Calculated properties

r²SCAN+U gives LuMgV2O6 (Pc) a net magnetic moment μ of 0.0 μ_B/atom.

As measured, MgTiO3 (R-3) has a volume of 10.25 Å³/atom (diffraction). r²SCAN+U predicts that geikielite (MgTiO3) (R-3) has an average volume per atom of 10 Å³ per atom.

r2SCAN meta-GGA gives AlMn₂Te₄ (I4̄, no. 82) a net magnetic moment μ of 1.3 μ_B/atom.

r²SCAN+rVV10 gives As₂BeFeV₂ (P4̄m2, no. 115) a density of 6.79 g/cm3, a decomposition energy ΔEd (compound minus competing phases) of 209 meV per atom, a cohesive energy of 4.43 eV atom⁻¹ and a density of states at the Fermi level of 0.60 per eV per atom.

r2SCAN meta-GGA gives Cu2Be3S4 (C2) an average volume per atom of 15 Å³ per atom.

PBE0 predicts that rubidium hexafluoroantimonate (R3̄, no. 148) has an average volume per atom of 18 Å³ per atom.

diffusion Monte Carlo on cohesion (with LDA's fixed nodes) gives ClSbTe (P3m1, no. 156) an atomisation energy per atom calculated with diffusion QMC of 2.57 eV atom⁻¹.

r²SCAN+U predicts that MnNi₃O₄ (I4/mmm, no. 139) has a maximum atomic magnetic moment μ_max of 4.16 Bohr magnetons, a magnetization of 0.00 T and a FM stabilisation energy against the most favourable competing order of -87 meV per magnetic atom.

Experiment gives Al4C3 (R-3m) a formation enthalpy of -51.55 kcal/mol (298 K). r2SCAN meta-GGA predicts that rhombohedral aluminum carbide has a formation energy from the elements of -0.2 eV atom⁻¹.

r²SCAN+rVV10 gives GePt₂SiTe₂ (Cm, no. 8) a density of 9.90 g/cm3, a decomposition energy ΔEd (compound minus competing phases) of 51 meV per atom, a cohesive energy of 4.85 eV atom⁻¹ and a density of states at the Fermi level of 0.076 per eV per atom.

In the lab, CdTiO3 (R-3) shows a density of 5.8 g/cm³ (ilmenite). In the lab, CdTiO3 (R-3) shows a band gap of 4.0 eV (film, 151.04 nm, UV-Vis transmission). HSE06 hybrid DFT predicts that ilmenite cadmium titanate has a computed direct gap Eg^dir of 4.76 eV, a density of 5.87 g/cm3 and a decomposition energy ΔEd (compound minus competing phases) of -20 meV per atom.

HSE06 hybrid DFT gives MgP₂Sn (Pna2₁, no. 33) a computed direct gap Eg^dir of 2.18 eV.

r²SCAN+rVV10 gives Cs2UBr6 (I4/mmm) a formation energy from the elements of -1.9 eV atom⁻¹.

GGA-PBE gives Au₂BiInLa₂ (Pmc2₁, no. 26) a formation energy from the elements of -0.8 eV atom⁻¹.

r2SCAN meta-GGA predicts that In₃Se₄Tl (I422, no. 97) has an average volume per atom of 29 Å³ per atom.

PBEsol+DMFT at 600 K with a fixed double counting, paramagnetic gives AsCsTe₂Ti₂ (P4/mmm, no. 123) (double counting: fixed, kelvin: 600) a DMFT-calculated electronic gap of the paramagnet of 0.0 eV, a mass enhancement m*/m from DFT+DMFT of 2.9, a coefficient of the T-linear electronic heat capacity per formula unit in DMFT of 64.5 mJ/(mol K²), a max. long-lived local moment mz (DMFT, PM phase) of 0.9 Bohr magnetons and a largest single-axis instantaneous local moment from dynamical mean-field theory of 1.70 Bohr magnetons.